First-principles data

compound & symmetry & measured & functional & remark & result \\
\hline
Cu2Co3Ni3 & P-4m2 & - & PBE & - & formation energy per atom 0.11 eV/atom \\
TiWCP & P$\bar{6}$m2 & - & PBE & - & formation energy per atom -0.65 eV/atom \\
CoAgAl$_5$ & Cm & - & PBE & doubtful: it includes the strain energy of another functional's geometry & formation energy per atom -0.11 eV/atom \\
L12-ordered CoPd$_3$ & - & CoPd3 (alloy, Fm-3m): saturation moment per atom 0.85 μB (magnetic induction) & PBE & - & net spin moment 0.76 μB/atom \\